Computed values

According to TASK, KRhSe2 (space group R3m) (-1.5% biaxial strain in the (0001) plane) has a calculated band gap of 1.4 eV. At the r2SCAN meta-GGA level, Na₂Ag₂Cl₃Br (space group P4/mmm, No. 123) shows a volume per atom of 22 A^3/atom. At the DFT (PBEsol) level, ScInN2 (space group Pmmn) shows an E_form of -0.9 eV atom⁻¹. At the HSE06 hybrid DFT level, BaMgF₄ (space group Cmcm, No. 63) shows a calculated Eg (direct) of 9.411 eV. As measured, BaMgF4 (Cmc21) has an optical gap of 9.5 eV (absorption onset from transmission and excitation spectra). According to PBEsol on HSE06 bands with spin–orbit coupling, InAlN₂ (space group P3m1, No. 156) (at 7.5 GPa) has a one-third of the trace of the electron mobility tensor at 300 K of 837.3 cm²/Vs, a 300 K electron mobility parallel to the basal plane of 809.6 cm²/Vs, a c-axis electron mobility at 300 K of 892.6 cm²/Vs, a directionally averaged hole mobility at 300 K of 37.10 cm²/Vs, an in-plane (ab) hole mobility at 300 K of 47.44 cm²/Vs and a hole mobility μh along [001] at 300 K of 16.43 cm²/Vs. According to r2SCAN meta-GGA, sphalerite ZnSe (-3% uniaxial strain along [001]) (remark: without LO-TO splitting) has an ω_max(Γ) of 208 1/cm. In the lab, unstrained ZnSe (zincblende, F-43m) shows a highest zone-centre phonon of 207 cm⁻¹ (Raman scattering). According to SevenNet-l3i5 (machine-learned potential), CuAl₂Si (space group P6₃/mmc, No. 194) (remark: doubtful: it relaxed to a cell whose proportions differ from the given one's by over 8%) has a second-order elastic constant C44 of 7.51 GPa, a Poisson's ratio (Hill) of 0.446, a polycrystalline longitudinal sound velocity of 4.485 km s⁻¹, a transverse acoustic velocity vT in polycrystalline form of 1.401 km s⁻¹ and a Debye temperature from elastic constants of 189.2 K. According to DFT (PBEsol), SrCdOTe (space group Cmc2₁, No. 36) (remark: doubtful) has an ε(0) of 12. According to MS2, TiWAl (space group P6₃/mmc, No. 194) has an E_form of -0.2 eV atom⁻¹. At the r2SCAN+D3(BJ) level, HfSn₂O₆ (space group P-31m, No. 162) shows an ε(0) of 16. At the r2SCAN+D3(BJ) level, Ga₂AlTe₃ (space group C2/m, No. 12) (+1.2% uniaxial strain along [010]) shows an a-axis lattice constant of 17.65 Å, a unit-cell edge length b of 4.140 Å, a unit-cell parameter c of 10.63 Å, a theoretical density of 4.899 g/cm³, a nearest-neighbor distance averaged over all atoms of 2.553 Å and a smallest first-neighbour distance of aluminum of 2.464 Å. According to DFT-LDA, KNa4Cl5 (space group R-3m) has an E_form of -2.0 eV atom⁻¹. At the DFT (PBEsol) level, SrIrPdGa₂ (space group I-4m2, No. 119) shows a second-order elastic constant C33 of 125.3 GPa, a second-order elastic constant C44 of 50.84 GPa, a direction-averaged ωp of 4.310 eV, an ab-plane unscreened plasma frequency of 3.844 eV, a c-axis unscreened plasma energy of 5.116 eV and a direction-averaged ρλ of 15.72 10⁻¹⁶ Ω m². At the r2SCAN meta-GGA level, Ni₅Sn (space group Cmmm, No. 65) shows a volume per atom of 12 A^3/atom. At the HSE06 hybrid DFT level, Be₂ZnHgSe₄ (space group I-4, No. 82) shows a calculated Eg (direct) of 2.567 eV. According to PBEsol+U, Cs₂PuBr₆ (space group P-3m1, No. 164) has a max. atomic spin moment ms of 4.236 μB.